Computed values

DFT (PBEsol) predicts that TiPtSiGe (space group Pmn2<sub>1</sub>) (+3% uniaxial strain parallel to [100]) (remark: doubtful: the average over energy may be far from the value at the Fermi level itself, and can even change the other way) has a D(E) averaged from about 0.2 eV below to about 0.2 eV above E<sub>F</sub> of 0.391 states/eV per atom. r2SCAN+D3(BJ) predicts that MgHg<sub>2</sub>SnO<sub>5</sub> (space group P3m1) has a D(E) averaged from about 0.2 eV below to about 0.2 eV above E<sub>F</sub> of 0.450 states/eV per atom. DFT (PBE) predicts that ZrWGe<sub>2</sub> (space group P-6m2) has a D(E) averaged from about 0.2 eV below to about 0.2 eV above E<sub>F</sub> of 0.919 states/eV per atom, an average band velocity magnitude at E<sub>F</sub> of 3.637 10⁵ m/s, an intraband plasma frequency ω<sub>p</sub> (isotropic average) of 4.400 eV, an in-plane Drude plasma frequency of 4.302 eV, a c-axis Drude plasma frequency of 4.589 eV and an orientation-averaged ρλ product of 10.76 10⁻¹⁶ Ω m². DFT (PBEsol) gives KCuNbN<sub>2</sub> (space group P-4m2) (+0.8% equibiaxial strain in (100)) a D(E) averaged from about 0.2 eV below to about 0.2 eV above E<sub>F</sub> of 0.528 states/eV per atom, a strain energy of 0.620 meV per atom and a direction-averaged in-plane stress σ<sub>ip</sub> (positive for tension) of 0.803 GPa. DFT-LDA predicts that TaNbTe<sub>4</sub> (space group P-6m2) (biaxially strained by +2% in the (0001) plane, cell otherwise fixed) has a D(E) averaged from about 0.2 eV below to about 0.2 eV above E<sub>F</sub> of 1.005 states/eV per atom. DFT (PBE) predicts that Al<sub>4</sub>C<sub>2</sub>Ge (space group R3m) (pressure: 8 GPa) has a D(E) averaged from about 0.2 eV below to about 0.2 eV above E<sub>F</sub> of 0.273 states/eV per atom. r2SCAN meta-GGA gives Cs2InTiH6 (space group Fm-3m) a D(E) averaged from about 0.2 eV below to about 0.2 eV above E<sub>F</sub> of 0.658 states/eV per atom, a spin polarization near E<sub>F</sub> of 100 % and a largest on-site spin moment of 0.773 μB. DFT (PBE) gives Ti<sub>2</sub>Zr<sub>3</sub>N<sub>5</sub> (space group R-3m) a D(E) averaged from about 0.2 eV below to about 0.2 eV above E<sub>F</sub> of 0.384 states/eV per atom. LAK predicts that Ca<sub>2</sub>SnSb (space group Amm2) has a D(E) averaged from about 0.2 eV below to about 0.2 eV above E<sub>F</sub> of 0.529 states/eV per atom and an average band velocity magnitude at E<sub>F</sub> of 4.961 10⁵ m/s. PW91 predicts that ZrTiPt2Si4 (space group Pm) has a D(E) averaged from about 0.2 eV below to about 0.2 eV above E<sub>F</sub> of 0.358 states/eV per atom. rev-vdW-DF2 predicts that TaMoTe4 (space group P-6m2) (-1.2% biaxial strain in the (0001) plane) has a D(E) averaged from about 0.2 eV below to about 0.2 eV above E<sub>F</sub> of 0.599 states/eV per atom, a strain energy of 3.535 meV per atom and a direction-averaged in-plane stress σ<sub>ip</sub> (positive for tension) of -1.751 GPa. DFT (PBE) predicts that Hf<sub>2</sub>Zr<sub>3</sub>N<sub>5</sub> (space group R-3m) (-0.5% uniaxial strain parallel to [010]) has a D(E) averaged from about 0.2 eV below to about 0.2 eV above E<sub>F</sub> of 0.325 states/eV per atom, a strain energy of 0.368 meV per atom and an applied uniaxial stress (σ > 0 for tension) of -1.826 GPa. r2SCAN+rVV10 predicts that fcc copper has a D(E) averaged from about 0.2 eV below to about 0.2 eV above E<sub>F</sub> of 0.282 states/eV per atom, an average band velocity magnitude at E<sub>F</sub> of 11.53 10⁵ m/s, a shear modulus (VRH average) of 60.18 GPa, a Hill-averaged Young's modulus of 161.8 GPa, a C<sub>11</sub> of 212.4 GPa and a C<sub>12</sub> of 154.3 GPa. As measured, it has a shear modulus of 48.3 GPa (fcc), a Young's modulus of 117 GPa (fcc), a C11 of 168.4 GPa (single crystal, 300 K) and a C12 of 121.4 GPa (single crystal, 300 K). revPBE predicts that Cu2CoNi (space group I-4m2) has a D(E) averaged from about 0.2 eV below to about 0.2 eV above E<sub>F</sub> of 1.214 states/eV per atom, an average band velocity magnitude at E<sub>F</sub> of 2.205 10⁵ m/s, a spin polarization near E<sub>F</sub> of -71.92 % and a largest on-site spin moment of 1.586 μB. LDA (VWN) predicts that ZrMoS4 (space group P-6m2) (remark: doubtful) has a D(E) averaged from about 0.2 eV below to about 0.2 eV above E<sub>F</sub> of 0.160 states/eV per atom. DFT-LDA gives a two-dimensional crystal of tantalum ditelluride (remark: doubtful) a D(E) averaged from about 0.2 eV below to about 0.2 eV above E<sub>F</sub> of 0.676 states/eV per atom. DFT (PBE) predicts that Ta2TiVC4 (space group P2/m) (+1% biaxial strain in the (001) plane) has a D(E) averaged from about 0.2 eV below to about 0.2 eV above E<sub>F</sub> of 0.419 states/eV per atom, a strain energy of 4.000 meV per atom and a direction-averaged in-plane stress σ<sub>ip</sub> (positive for tension) of 5.993 GPa. revPBE gives MnPtCo<sub>6</sub> (space group P4/mmm) (remark: not the ground state) a D(E) averaged from about 0.2 eV below to about 0.2 eV above E<sub>F</sub> of 1.479 states/eV per atom, a spin polarization near E<sub>F</sub> of -24.55 % and a largest on-site spin moment of 2.331 μB. BLYP predicts that Ba<sub>2</sub>BiNbO<sub>6</sub> (space group P4/mmm) has a D(E) averaged from about 0.2 eV below to about 0.2 eV above E<sub>F</sub> of 0.110 states/eV per atom. DFT (PBE) predicts that TaNbAsSb (space group Imm2) (pressure: 7.5 GPa) has a D(E) averaged from about 0.2 eV below to about 0.2 eV above E<sub>F</sub> of 0.212 states/eV per atom. DFT (PBE) gives indium monosulfide (space group Fm-3m) a D(E) averaged from about 0.2 eV below to about 0.2 eV above E<sub>F</sub> of 0.511 states/eV per atom and an average band velocity magnitude at E<sub>F</sub> of 7.443 10⁵ m/s. DFT (PBE) gives AuPb<sub>4</sub> (space group Ccce) ([100], [001] shear strain component = +5.4%) a D(E) averaged from about 0.2 eV below to about 0.2 eV above E<sub>F</sub> of 0.464 states/eV per atom. r2SCAN meta-GGA predicts that PtPdNi<sub>2</sub>Si<sub>4</sub> (space group Pm) has a D(E) averaged from about 0.2 eV below to about 0.2 eV above E<sub>F</sub> of 0.269 states/eV per atom. r2SCAN+rVV10 gives NbTiS<sub>4</sub> (space group P-6m2) a D(E) averaged from about 0.2 eV below to about 0.2 eV above E<sub>F</sub> of 0.470 states/eV per atom.